Calculated properties

According to the study of a defect in HSE06 (with r2SCAN's lattice and size correction), a zirconium substitutional on yttrium in monoclinic YNbO4 has a HSE06 defect acceptor level above the VBM of 4.47 eV, a distance of the deepest charge transition level from the closer band edge, calculated with HSE06 of 1.01 eV and a HSE06 zirconium donor ionization energy of 1.01 eV.
According to r2SCAN+U, Li12Fe4NbO3(HPO4)3(PO4)4(OH) (P1) (remark: the magnetic order is undecided) has a maximum magnetic moment on an individual atom of 3.46 μB, a spontaneous magnetization of 0.00 T and a FM stabilisation energy against the most favourable competing order of -1 meV per magnetic atom.
At the r2SCAN level, Ni5Ir (C2/m, no. 12) shows a cell volume per atom of 11.3 Å³ per atom.
According to r2SCAN, Mo2TcSe3 (P21/m) has a cell volume per atom of 24.3 Å³ per atom.
At the the study of doping limits (r2SCAN+rVV10, against HSE06's band edges) level, CuZn2GaTe4 (I-42m, no. 121) shows an E_C − E_F at the n-type doping limit of 0.91 eV and a p-type doping limit above the VBM of 0.05 eV.
According to r2SCAN, a (11-20) slab of Cu2HfGa (P63/mmc, no. 194) has a specific surface energy of 1.93 J/m2.
According to r2SCAN+U, Li5Fe3Ti2O10 (P-1) has a net spin moment of 0.00 μB per atom.
According to r2SCAN+rVV10, hexagonal ZnS has an incompressibility of 81 GPa. Experiment gives it a bulk modulus of 80 GPa (energy-dispersive x-ray diffraction in a diamond anvil cell).
According to HSE06, YInSe3 (Cmc21, no. 36) has a theoretical smallest direct gap of 2.19 eV.
According to HSE06, ordered Mg0.5Cd0.5Te (P-4m2, no. 115) has a theoretical smallest direct gap of 2.29 eV, a theoretical E_g^SOC of 2.00 eV, a volumetric mass density of 4.70 g/cm^3 and a decomposition energy (negative if stable) of 3 meV/atom.
According to r2SCAN, a (120) slab of SrAu3In3 (Pmmn, no. 59) has a specific surface energy of 0.72 J/m2.
At the r2SCAN level, Fe4Al3 (I4/mmm) shows a formation energy from the elements of -0.18 eV per atom.
At the the Hubbard-I limit (on PBEsol, with multiplets scaled to measurement) level, Ba3Er2O5Cl2 (I4/mmm, no. 139) shows a Hubbard-I f-ion valence of 3 and a VB → f electron transfer energy in the Hubbard-I limit of 6.4 eV.
According to r2SCAN, a (110) slab of Zr2Ni3 (Fdd2, no. 43) (ISPIN = 1) has a specific surface energy of 2.14 J/m2.
At the PBEsol level, ScO (Pmmn, no. 59) shows a cell volume per atom of 14.2 Å³ per atom.
At the r2SCAN level, BaWO4 (P21/c, no. 14) shows an incompressibility of 66 GPa. As measured, BaWO4 (scheelite, I41/a) has a bulk modulus of 52 GPa (300 K, powder x-ray diffraction under pressure).